DFT results

Compound & Symmetry & System & Method & Remark & Result & experiment \\
\hline
Ba$_3$Cd$_4$Ge$_2$ & C2/m, #12 & same cell size and shape as Ba$_3$Zn$_4$Ge$_2$ & PBEsol & - & computed band gap 0.00 eV & - \\
MoPd5 & P-62m & - & MS-B86bl & - & density of states within about 0.2 eV of the Fermi level 0.988 states/eV per atom & - \\
RhPd8 & I4/mmm & +0.75% biaxial strain in the (001) plane & PET-OMAD-S (machine-learned potential) & - & volume 14.5 Å³/atom & - \\
ordered ZrHf$_{1.25}$Ti$_{0.75}$V & I4mm, #107 & - & TM & - & density of states within about 0.4 eV of the Fermi level 1.655 states/eV per atom & - \\
In3AuAl3Ge2 & P-62m & - & MACE-MPA-0 (machine-learned potential) & - & bulk modulus 57 GPa & - \\
HgAsP & R3m & - & r2SCAN & - & energy of formation 0.04 eV/atom & - \\
TaNb$_2$VO$_{10}$ & Cm, #8 & at 8 GPa & PBEsol & - & mean electron mass 0.63 m_e & - \\
manganese monogermanide & P6/mmm, #191 & spin-restricted & HSE06 & - & computed band gap 0.00 eV & MnGe (P213): band gap = 0 eV (a metal, no gap) \\
InAl$_3$BAs$_5$ & R3m, #160 & [11$\bar{2}$0]–[1$\bar{1}$00] shear strain: +2.25% & HSE06 & - & computed smallest direct gap 0.159 eV & - \\
PdNi$_5$ & P$\bar{6}$2m, #189 & - & LDA (VWN) & - & net moment 0.58 μB/atom & - \\
Cr$_3$Al$_2$B$_2$ & Cmmm, #65 & +2% biaxial strain in (001), no Poisson relaxation & r2SCAN & not the ground state & mean distance to the nearest neighbour 2.166 Å; shortest distance from Al to its first shell of neighbours 2.291 Å; longest distance from Al to its first shell of neighbours 2.291 Å & - \\
C$_2$H$_7$N$_3$O$_2$ & P$\bar{1}$, #2 & at 2 GPa & HISS & - & computed band gap 5.55 eV & - \\
10H-zinc sulfide & - & [11$\bar{2}$0]–[1$\bar{1}$00] shear strain: +2.25% & Stillinger-Weber (force field) & doubtful & energy relative to the unstrained cell 0.700 meV/atom; shear stress 0.512 GPa & - \\
dizirconium carbide & P$\bar{3}$m1, #164 & - & LDA & - & energy of formation -0.66 eV/atom & - \\
PtCoGeSi & P4mm & - & PBEsol & - & energy of formation -0.37 eV/atom & - \\
MnFe2PtNi2 & C2/m & - & r2SCAN & - & energy of formation -0.22 eV/atom & - \\
rutile-type palladium(II) fluoride & - & initial structure: rutile & HSE06 & doubtful: it includes the strain energy of another functional's geometry & energy of formation -1.13 eV/atom & formation enthalpy = -495 kJ/mol, or -1.71 eV per atom (at 298 K, by solution calorimetry) \\
SrTiO3 & Imma & - & evGW@r²SCAN & - & onset of strong absorption (10 per μm) 4.638 eV; reflectance at 589 nm 14.22 %; refractive index at 589 nm 2.211; extinction coefficient at 589 nm 0.000; refractive index at 193 nm 2.733; extinction coefficient at 193 nm 1.498 & SrTiO3 (cubic, Pm-3m): refractive index = 2.41 (mean index) \\
ordered Zr$_{0.5}$Ti$_{2.5}$S$_4$ & Cmmm, #65 & -3% [001] uniaxial strain & PBEsol & doubtful & energy relative to the unstrained cell 6.997 meV/atom & - \\
ordered NbWS$_{2.5}$Se$_{1.5}$ & P3m1, #156 & at 3 GPa & r²SCAN+D3(BJ) & - & volume 18.4 Å³/atom & - \\
MgAg$_2$F$_8$ & I422, #97 & - & r2SCAN & - & energy of formation -1.87 eV/atom & - \\
CaAg$_6$Ge$_2$ & P4/mmm, #123 & (001) plane strained biaxially by +1% & SOGGA & - & volume 18.4 Å³/atom & - \\
VNbTaO$_6$ & P4$_2$nm, #102 & ferromagnetic & r2SCAN & - & largest spin moment on one atom 2.337 μB & - \\
VNb$_2$WSe$_8$ & Pmm2, #25 & - & PBEsol+SOC & - & density of states within about 0.4 eV of the Fermi level 0.519 states/eV per atom; largest spin moment on one atom 1.027 μB; largest orbital moment on one atom, in size 0.007 μB & - \\
PtTeO & P4/mmm & - & r2SCAN & - & elastic Debye temperature 267.1 K & - \\
Tl2LiAlH6 & Fm-3m & - & LAK & - & mean electron mass 0.32 m_e & - \\
ordered Ir$_2$Te$_{1.25}$S$_{1.75}$ & P1, #1 & - & PBE0-1/3 & - & onset of strong absorption (10 per μm) 2.289 eV; reflectance at 589 nm 41.27 %; refractive index at 589 nm 4.585; extinction coefficient at 589 nm 0.185; refractive index at 193 nm 2.108; extinction coefficient at 193 nm 2.431 & - \\
BeFe2Si & P4/mmm & - & r2SCAN & - & density 6.484 g/cm³; mean distance to the nearest neighbour 2.302 Å; lattice constant a 2.708 Å; lattice constant c 5.197 Å; mean distance from the Fe site to its 14 nearest neighbours 2.467 Å & - \\
C18H10Cl2O2S2 & P-1 & - & vdW-DF-cx & doubtful & mean electron mass 6.26 m_e & - \\
NbMo$_3$C$_4$ & Fmm2, #42 & - & PET-OMat-S (machine-learned potential) & - & lowest optical phonon at the zone centre (negative if imaginary) 217.4 cm⁻¹ & - \\
Chevrel-phase UMo$_6$S$_8$ & - & (10$\bar{1}$0) plane strained biaxially by +3% & SOGGA11 & - & net moment 0.13 μB/atom & - \\
PbRhO$_3$ & P6$_3$/mmc, #194 & - & r2SCAN & doubtful: two programs disagree under PBEsol & refractive index at 193 nm 1.606 & - \\